With PBEsol, we obtain for the neutral point defect Vac_As (5-fold site) in Pd4La2As3Te [P-4m2] (30-atom supercell, elemental reference states) a defect formation enthalpy ΔHf of 2.41 eV. With PBEsol, we obtain for ZnAgPS4 [I-4] a hole effective mass (harmonic mean over directions) of 0.725 mₑ, a G_VRH of 17.56 GPa, an E_Hill of 46.07 GPa, an elastic modulus C11 of 57.76 GPa and an elastic modulus C12 of 23.37 GPa. With PBEsol, we obtain for the TlCs2Sb(1 0 0) surface [Imm2] (thickness t = 11.5 Å) a surface energy per unit area of 0.29 J/m². With r²SCAN, we obtain for the Sn2CuNi(10-10) surface [P-3m1] (thickness t = 13.9 Å) a nearest-neighbor distance averaged over all atoms of 2.529 Å, a film thickness measured between the outermost atomic centers of 12.48 Å and a shortest interatomic contact of 2.477 Å. Calculations on the monoclinic TaInO4(0 0 1) surface (thickness t = 10.3 Å) with PBEsol yield a surface energy per unit area of 1.43 J/m². Calculations on La4N2SSe2 [C2/m] with PBEsol yield an electron effective mass of 0.76 mₑ. With optB86b-vdW, we obtain for the point defect Ta_Mo in MoW7 [R-3m] (1/4 substitution) (remark: doubtful: it includes the strain energy of another functional's geometry) an energy of substitution of -0.51 eV. With PBEsol, we obtain for scheelite VLuO4 a V/N of 11.2 Å³/atom. In experiments on VLuO4 (I41/amd), the volume is 12.80 Å³/atom (298 K, diffraction). Calculations on the neutral point defect Ru_i in Sn2Ru3Nb2 [R3m] (28-atom supercell, elemental reference states) with MACE-MPA-0 (machine-learned potential) yield a defect formation enthalpy ΔHf of 0.33 eV. With r²SCAN, we obtain for the neutral point defect Vac_S in ThS2 [Fm-3m] (simulation box of 48 atoms) a mean outward relaxation of the nearest neighbours around the defect of 0.026 Å and a largest displacement magnitude among host-lattice atoms of 0.107 Å. Calculations on the BiNa3O4(0 1 0) surface [P2/c] (thickness t = 13.4 Å) with r²SCAN yield a VBM depth below vacuum of 4.98 eV. Calculations on a neutral Ca vacancy in CaMg6Y2 [P-31m] (54-atom cell, from the pure elements) with r²SCAN yield a defect formation enthalpy ΔHf of 1.34 eV. Calculations on the Sn2PtLa2(0 1 0) surface [C2/m] (thickness t = 7.0 Å) with r2SCAN+rVV10 yield a calculated bandgap of 0.00 eV. With r²SCAN, we obtain for a 2D sheet of PbHfS2Te2 a DOS within ~0.4 eV of EF of 0.450 states/eV per atom. With HSE06, we obtain for AlCuPt2 [P4/mmm] a DOS within ~0.4 eV of EF of 0.174 states/eV per atom. With v2-sregTM, we obtain for Hg2SnZnPb4Te8 [C2/m] a DOS within ~0.4 eV of EF of 0.269 states/eV per atom. With r²SCAN, we obtain for Cu2Ni3Co [P-3m1] a magnetic moment per atom of 0.65 μB/atom. Calculations on a neutral V-on-Cr antisite in V2CrGaO6 [R3] (40-atom cell) with HISS yield a calculated largest energy gap near the Fermi level of 3.944 eV, a calculated E_LUMO − E_HOMO of 3.944 eV, a total magnetization of the cell of 5 Bohr magnetons and a largest on-site spin moment of 2.573 Bohr magnetons. With EV93, we obtain for GaAlV12N2 [R-3] a DOS within ~0.4 eV of EF of 0.932 states/eV per atom. Calculations on the (010) surface of Ni3Si4 [C2/m] (3.6 Å film) with AM05 (remark: doubtful: it includes the strain energy of another functional's geometry) yield a surface energy per unit area of 1.83 J/m². With LDA+U, we obtain for Pd substituting for Li in Li2CrF6 [P42/mnm] (1 in 8) a total magnetization of the cell of 11 Bohr magnetons and a largest on-site spin moment of 2.486 Bohr magnetons. Calculations on the PdPtTe4(1 1 0) surface [C2/m] (thickness t = 11.9 Å) with r²SCAN yield a work function Φ of 4.83 eV. With HISS, we obtain for Rh4ZrLa2Sb3 [P-4m2] a DOS within ~0.4 eV of EF of 0.430 states/eV per atom. Calculations on the neutral point defect Mg_Ga (site 2 of 2) in GaMg2 [P31m] (simulation box of 54 atoms) with r²SCAN (remark: doubtful: the cells may differ in a second way, such as a distortion that only some of them made, so their differences needn't come from the stated change) yield a DOS within ~0.4 eV of EF of 0.312 states/eV per atom.